When SiC (α, wurtzite, P63mc) at ambient pressure is measured, the electron mass is 0.6 m_e. DFT-PBE predicts that SiC in P3m1 (at 1.5 GPa) has a conduction-band effective mass of 0.35 m0.

rSCAN gives O4TaTi in No. 115 (remark: doubtful: it includes the strain energy of another functional's geometry) a formation enthalpy of -3.03 eV/atom.

DFT (LDA) gives Ge2O8SiW in No. 12 (remark: without LO-TO splitting) a highest phonon wavenumber at q = 0 (without LO–TO splitting) of 814 cm^-1.

PET-OMat-S (machine-learned potential) predicts that GeBiSbTe4 in I-4m2 has an atomic volume of 33.2 Å3/atom.

LAK gives ScZrRu3Ni3 in P-4m2 (+1.6% uniaxial strain along [110]) a density of states N(E) averaged over approximately E_F ± 0.2 eV of 0.872 states/eV per atom.

Measurements on Ta2O5 (phase not stated) find a formation enthalpy of -2090 kJ/mol (298 K). DFT (LDA) gives ditantalum pentoxide in No. 59 a formation enthalpy of -3.19 eV/atom.

GW (G₀W₀@PBE) predicts that S2Se2SnTi in No. 156 has a calculated minimum direct energy gap of 1.224 eV.

DFT-PBEsol predicts that ordered Sc0.5Ga0.5N in No. 156 has an a of 3.359 Å, a c-axis length of 5.235 Å, a mass per unit volume of 4.633 g/cm³ and an average nearest-neighbor distance ⟨d_NN⟩ of 1.984 Å.

Experiment gives B2CaLi4O6 (Pnnm) a = 8.095 Å (powder, diffraction, on the paper's own axes). DFT-PBE gives B2CaLi4O6 in No. 58 (ε_biax = +3% in the (100) plane) an a of 7.963 Å, a lattice parameter b of 9.598 Å, a c-axis length of 3.610 Å, a mass per unit volume of 2.232 g/cm³, an average nearest-neighbor distance ⟨d_NN⟩ of 1.658 Å and a shortest Ca–neighbor distance in the first coordination shell of 2.377 Å.

optB88-vdW gives PtS4Se2Sn2 in No. 156 (P = 2 GPa) (remark: doubtful: the gap is so narrow that the bands may be crossed or inverted) a calculated minimum direct energy gap of 0.831 eV.

DFT (LDA) gives FeMnNiPt in No. 99 (ε_biax = -2.4% in the (110) plane) a net spin moment of 1.78 μB per atom.

PET-OMAD-S (machine-learned potential) predicts that HfZr3C3N in R3m (+0.8% biaxial strain in the (0001) plane) has a strain energy E_s of 2.119 meV per atom and an average in-plane stress (σ_xx + σ_yy)/2 (tensile > 0) of 3.427 GPa.

In experiments on unstrained ZnS (4H, P63mc), the band gap is 3.85 eV. HSE06@PBE gives 4H-zinc monosulfide ([11-20], [1-100] shear strain component = +1.5%) a calculated minimum direct energy gap of 3.420 eV.

rigid-ion Morse (force field) gives Ba2ZrTiO6 in P4/mmm (-1.6% biaxial strain in the (100) plane) a strain energy E_s of 7.973 meV per atom and an average in-plane stress (σ_xx + σ_yy)/2 (tensile > 0) of -5.949 GPa.

PET-OMAD-S (machine-learned potential) predicts that Co7Ge6Hf4 in No. 229 has an atomic volume of 13.7 Å3/atom.

GW (G₀W₀@PBE) gives GaAl2PAs2 in P3m1 (-1.5% uniaxial strain along [0001]) a calculated minimum direct energy gap of 1.910 eV.

MACE-MPA-0 (machine-learned potential) gives B3LuO6 in No. 5 (remark: without LO-TO splitting) a highest phonon wavenumber at q = 0 (without LO–TO splitting) of 1430 cm^-1.

GFN1-xTB (tight binding) predicts that ordered W0.5Mo0.5S0.5Se1.5 in No. 156 (ε_biax = -2.25% in the (0001) plane) has a direction-averaged hole mass m_h (harmonic mean) of 1.204 m0, a strain energy E_s of 11.33 meV per atom and an average in-plane stress (σ_xx + σ_yy)/2 (tensile > 0) of -4.481 GPa.

DFT-PBE gives ordered Ta0.5Nb0.5N in No. 123 (remark: doubtful: it includes the strain energy of another functional's geometry) a formation enthalpy of -0.92 eV/atom.

DFT-PBEsol gives CGe3Pb2Si2 in No. 6 a density of states N(E) averaged over approximately E_F ± 0.2 eV of 0.141 states/eV per atom.

DFT-PBEsol predicts that C4VZr3 in No. 221 (ε_biax = +1% in the (110) plane) has an atomic volume of 12.0 Å3/atom.

AM05 gives AlGaNP in No. 25 (ε_biax = -1% in the (001) plane) (remark: doubtful) a density of states N(E) averaged over approximately E_F ± 0.2 eV of 0.061 states/eV per atom.

As measured, Ta0.4W0.6 (alloy, Im-3m) has a Young's modulus of 290 GPa (polycrystal, powder metallurgy, read from smoothed curve). MACE-MPA-0 (machine-learned potential) gives Ta2W3 in No. 12 an isotropic shear modulus μ (Hill approximation) of 108.3 GPa and a modulus of elasticity (Hill average) of 290.6 GPa.

DFT (LDA) predicts that B19 TiPt in Pmma has a density of states N(E) averaged over approximately E_F ± 0.2 eV of 1.011 states/eV per atom and an average electron speed at the Fermi level of 3.374 10⁵ m/s.